First-principles data

GeGaBiSe [P3m1] by HSE06+D3 -> volume per atom 28.7 Å3/atom
Ba6SnGeO2 [P4/mmm], 1 + 1 superlattice by HSE06 -> computed energy band gap 0.00 eV
CsPbAs [R3m] by r2SCAN -> me* 0.70 m_0
CrCoAl [I4mm, no. 107] by OFR2 -> mean density of states in a window of roughly ±0.4 eV centred on EF 0.928 states/eV per atom
omega-Ta [P6/mmm] by r2SCAN -> mean density of states in a window of roughly ±0.4 eV centred on EF 0.950 states/eV per atom
HfZr3Ti3In [P-6m2, no. 187], 1/1 superlattice by r2SCAN -> mean density of states in a window of roughly ±0.4 eV centred on EF 1.018 states/eV per atom
Fe3Cd [Pm-3n, no. 223] by PBEsol -> heat of formation 0.39 eV per atom
MgZnC [P4/mmm, no. 123], 2/2 superlattice by r2SCAN -> strong-absorption onset (α = 10 μm⁻¹) 2.294 eV, optical reflectance for 589 nm light 30.63 %, 589 nm refractive index 3.438, extinction coefficient κ (λ = 589 nm) 0.359, 193 nm refractive index 2.162, extinction coefficient κ (λ = 193 nm) 2.593
Ca2MgH6 [P-3m1, no. 164] by LMBJ -> harmonic mean of the directional hole effective masses 0.594 m_0
fcc Co by PBEsol+DMFT -> largest long-lived d-shell local moment in the paramagnetic state 0.618 μB, maximum equal-time d-shell moment 1.577 μB, quasiparticle mass renormalisation 1.984
AlSe [I4/mmm] by HSE06 -> heat of formation -0.65 eV per atom
L12 TaCo3 [Pm-3m, no. 221] by LDA (remark: doubtful: it includes the strain energy of another functional's geometry) -> heat of formation -0.33 eV per atom
Y2MnRh2 [Immm] by MS2 -> mean density of states in a window of roughly ±0.4 eV centred on EF 0.677 states/eV per atom, spin polarization around the Fermi energy -14.74 %, max. atomic spin moment ms 3.919 μB
InGaBiAs [P-4m2, no. 115], 2/2 superlattice by r2SCAN -> heat of formation -0.16 eV per atom
CsPbP [R3m, no. 160] by r2SCAN -> volume per atom 35.9 Å3/atom
Sr4AgAuO4F2 [C2/m, no. 12] by SevenNet-l3i5 (machine-learned potential) -> Voigt–Reuss–Hill shear modulus 15.52 GPa, aggregate Young's modulus Y (VRH) 42.62 GPa, frequency of the highest optical mode at Γ in the computed cell 517.0 cm^-1, VRH Poisson's ratio 0.373, vL (polycrystal) 3.806 km s⁻¹, transverse sound velocity vt of the polycrystalline aggregate 1.712 km s⁻¹
Ba2Mg4Au2ZnCd [P4mm, no. 99], 1/1 superlattice by HSEsol+SOC -> mean density of states in a window of roughly ±0.4 eV centred on EF 0.556 states/eV per atom
B2 Mo0.5W0.5, 1/1 superlattice by HSE06 -> Debye temperature derived from elastic moduli 432.6 K
B4SbAsP2 [Pm, no. 6], 2/2 superlattice by PBEsol (remark: doubtful: the gap is so narrow that the bands may be inverted) -> harmonic mean of the directional hole effective masses 0.340 m_0
MoCo3Pt4 [I4/mmm, no. 139] by PET-OMat-S (machine-learned potential) -> C44 123.6 GPa, frequency of the highest optical mode at Γ in the computed cell 245.0 cm^-1, VRH Poisson's ratio 0.268, vL (polycrystal) 4.538 km s⁻¹, transverse sound velocity vt of the polycrystalline aggregate 2.553 km s⁻¹, Debye temperature derived from elastic moduli 352.0 K
LaYIr2AlGa2 [Cm], 1 + 1 superlattice by HSE06 (remark: doubtful: it includes the strain energy of another functional's geometry) -> heat of formation -0.88 eV per atom
MoO3 [P63, no. 173] by HSE06 -> lattice parameter a 4.947 Å, c lattice constant 4.637 Å, ρ 4.865 g cm⁻³, mean nearest-neighbor separation 1.743 Å, average bond length from Mo to its 3 closest atoms 1.743 Å; vs measured: MoO3 (Pnma): density = 4.7 g/cm³ (298 K)
Sc2NiRuGa2 [Pmma], 1 + 1 superlattice by HISS -> mean density of states in a window of roughly ±0.4 eV centred on EF 0.422 states/eV per atom
Al2Te3 [I41md, no. 109] by SOGGA -> harmonic mean of the directional hole effective masses 0.352 m_0, median optical transition energy 4.394 eV
CrSCl, sheet, two layers, parallel, Cl over Cr by rVV10 -> max. atomic spin moment ms 2.827 μB, adhesion energy between the two layers 0.301 J/m2
ZrPdPtSi2 [I-4m2, no. 119] by PBEsol -> heat of formation -0.89 eV per atom
MnCdSe2 [P-3m1], 3 + 3 superlattice by r2SCAN (remark: not the ground state) -> volume per atom 21.9 Å3/atom
W [Im-3m] by EAM (force field) -> volume per atom 15.8 Å3/atom; vs measured: volume = 15.85 Å³/atom (298 K, diffraction)
Sc3C [R-3m, no. 166] by AM05 -> mean density of states in a window of roughly ±0.4 eV centred on EF 1.160 states/eV per atom
BaCaPt4Bi2Sb2 [Pm], 1 + 1 superlattice by mBEEF (remark: doubtful: it includes the strain energy of another functional's geometry) -> heat of formation -0.81 eV per atom
Ti2Ni2SiGe [P21/m], 2 + 2 superlattice by r2SCAN+rVV10 -> heat of formation -0.81 eV per atom
Zr4CoIr [I422, no. 97] by r2SCAN -> volume per atom 19.5 Å3/atom